{"compound": "BaCd₂P₂", "space_group": "P3̄m1, #164", "method": "r²SCAN", "mean atomic volume [Å^3/atom]": 26}
{"compound": "Pd₃Cu₂", "space_group": "I4/mmm, #139", "method": "r²SCAN", "mean atomic volume [Å^3/atom]": 14}
{"compound": "Sr₃SnI₂", "space_group": "C2/m, #12", "method": "r2SCAN+rVV10", "mean atomic volume [Å^3/atom]": 40}
{"compound": "calcium metatantalate", "space_group": "P3̄1m, #162", "method": "r²SCAN", "mean atomic volume [Å^3/atom]": 13, "lab value": "CaTa2O6 (Pnma): volume 12.41 Å³/atom (diffraction)"}
{"compound": "Ca₂TlIn", "space_group": "Fm3̄m, #225", "method": "r²SCAN", "mean atomic volume [Å^3/atom]": 29}
{"compound": "Al₆TeO₁₂", "space_group": "P3̄1c, #163", "method": "HSE", "mean atomic volume [Å^3/atom]": 9}
{"compound": "ordered In₀.₅Ga₀.₅Te", "space_group": "Cm, #8", "method": "HSE06+D3", "mean atomic volume [Å^3/atom]": 31}
{"compound": "MnRhBi3", "space_group": "Cmmm", "method": "r2SCAN+rVV10", "mean atomic volume [Å^3/atom]": 25}
{"compound": "B₂P₂O₇F₂", "space_group": "P3, #143", "method": "r²SCAN", "mean atomic volume [Å^3/atom]": 11}
{"compound": "LiGe", "space_group": "Cmcm, #63", "method": "r²SCAN", "mean atomic volume [Å^3/atom]": 17, "lab value": "LiGe (I41/a): volume 17.23 Å³/atom (293 K, diffraction)"}
{"compound": "MoB₂S₄", "space_group": "P3m1, #156", "method": "r2SCAN+rVV10", "mean atomic volume [Å^3/atom]": 16}
{"compound": "elpasolite K₂LiAlH₆", "method": "r2SCAN+rVV10", "mean atomic volume [Å^3/atom]": 12}